Computed values

TlBa2FeO5 [Cmc21]; HSE; theoretical least direct gap: 2.68 eV; theoretical band gap with spin-orbit coupling: 2.67 eV
RbNpO5C [#31]; r²SCAN; theoretical least direct gap: 1.72 eV; theoretical band gap with spin-orbit coupling: 1.66 eV
BaH2Cl4 [#70]; r²SCAN+rVV10; theoretical least direct gap: 6.14 eV
Re3Se4Cl [#2]; HSE; theoretical least direct gap: 1.91 eV; theoretical band gap with spin-orbit coupling: 1.61 eV; theoretical least direct gap with spin-orbit coupling: 1.81 eV [lab value: optical gap 1.48 eV (photoluminescence)]
K4CdP2 [R-3m]; HSE; theoretical least direct gap: 1.62 eV; theoretical band gap with spin-orbit coupling: 1.52 eV
ZnSr2SbAs [#36]; r²SCAN+rVV10; theoretical least direct gap: 1.08 eV; theoretical band gap with spin-orbit coupling: 0.37 eV
HfLa2CaO6 [#146]; HSE; theoretical least direct gap: 6.17 eV; theoretical band gap with spin-orbit coupling: 6.05 eV; theoretical least direct gap with spin-orbit coupling: 6.16 eV
SnScRbCl6 [#149]; r²SCAN+rVV10; theoretical least direct gap: 3.28 eV; theoretical band gap with spin-orbit coupling: 3.22 eV
C4H6CuO5 [Pmn21]; HSE; theoretical least direct gap: 4.39 eV
Sc2YN3 [#164]; GW (G0W0 from r²SCAN); theoretical least direct gap: 1.87 eV; quasiparticle weight at valence top: 0.74; quasiparticle weight at conduction bottom: 0.78; theoretical band gap with spin-orbit coupling: 1.05 eV; theoretical least direct gap with spin-orbit coupling: 1.86 eV
Zn3Co3As4O16 [#14]; HSE; theoretical least direct gap: 3.72 eV
U2ThK3O9 [#156]; HSE; theoretical least direct gap: 2.84 eV